BiF3 (space group Cmcm) | MACE-MPA-0+D3(BJ) (machine-learned potential) | atomic volume: 13.7 Å³/atom; vs experiment: BiF3 (Fm-3m): volume = 12.10 Å³/atom (295 K, diffraction)
BaPdInGa (space group #160) | HSE06 hybrid DFT | D(E) averaged from about 0.2 eV below to about 0.2 eV above E_F: 0.629 states/eV per atom | Fermi velocity averaged over the Fermi surface: 4.961 10⁵ m/s | Voigt–Reuss–Hill shear modulus: 20.67 GPa | polycrystalline Young's modulus (Hill): 54.24 GPa | elastic stiffness c11: 89.17 GPa | elastic stiffness c12: 42.88 GPa